DFT results

We ran DFT (r2SCAN) on Cu₂ZnSiTe₂S₂ (C2) and found that its theoretical density is 5.13 g/cm3, its energy relative to the most stable decomposition products is 54 meV per atom and its crystal binding energy relative to isolated atoms is 3.45 eV atom⁻¹.
When Ca2MnO4 (I41/acd) is calculated with r2SCAN+U, the shear modulus μ is 85 GPa and the Young modulus is 215 GPa.
When FeB-type YNi (Pnma) is calculated with DFT (r2SCAN), the B_0 is 82 GPa.
We ran hybrid DFT (HSE06) on Ga₄SnSb₂Te (I4̄2m) and found that its p-type Fermi surface complexity factor calculated with the HSE06 hybrid functional is 1.8, its smallest principal hole effective mass (HSE06) is 0.33 m₀, its maximum effective mass of holes over all directions with the HSE06 hybrid functional is 0.33 m₀, its min[E_VB1(k) − E_VB2(k)] for the top two valence bands near the VBM (HSE06) is 0.00 eV, its assured HSE06 complexity factor for holes is 1.8 and its assured valence-band density of states effective mass at the HSE06 level is 0.48 m₀.
We ran DFT (r2SCAN) on a WRu₃(101̄0) slab (P6̄m2) and found that its surface energy per unit area is 2.87 J/m².
We ran hybrid DFT (HSE06) on NASICON-type BaTi₄(PO₄)₆ and found that its volume per atom is 13.3 Å3/atom.
When the (11-1) surface of η6-Cu5Sn4 (C2) is calculated with DFT (r2SCAN), the surface energy per unit area is 0.87 J/m².
When a tetragonal BaTiO₃(210) slab is calculated with PET-MAD, on structures that it relaxed and DFT didn't (remark: on (210), C next to Ba and Ti, H to O), the MLIP energy of adjacent coadsorbed CH₄ fragments (MLIP-relaxed structures) is 0.37 eV.
When a substitutional P impurity at the S site in SO₂F₂ (P4₁2₁2) is calculated with r2SCAN+rVV10, against HSE06's band edges, the donor ionization energy is 8.09 eV, the acceptor level above the VBM is 3.63 eV, the deepest defect level measured from the nearest band edge is 3.63 eV, the defect emission peak energy is 3.59 eV and the classical capture barrier is 2.90 eV.
We ran r2SCAN+rVV10 on Tl2Mg(CO3)2 (R-3m) and found that its volume per atom is 13.5 Å3/atom.
When Y₁₂In₁₁SbS₃₆ (Pm) is calculated with HSE06+D3, the net magnetic moment μ is 0.00 Bohr magnetons per atom.
When the (112) surface of BaLa2ZnS5 (I4/mcm) is calculated with r2SCAN+rVV10, the surface energy per unit area is 0.79 J/m².
We ran r2SCAN+rVV10 on K3BiSe3 (P213) and found that its volume per atom is 32.5 Å3/atom. Experimentally, it has a volume of 32.79 Å³/atom (100 K, diffraction).
We ran DFT (r2SCAN) on PbTi₂O₆ (C2/m) (remark: no self-trapped carrier was found) and found that its stabilization energy due to electron self-trapping is 0.00 eV.
We ran HSE06+D3 on CuAu-I-type Ga₂SbAs and found that its calculated energy gap is 0.77 eV. In the lab, GaAs0.5Sb0.5 (alloy, F-43m) shows a band gap of 0.81 eV.
When AgCu₁₆Mg₈Ge₇Te₃₂ (I4̄2m) is calculated with r2SCAN+rVV10, the enthalpy of formation is -0.29 eV atom⁻¹.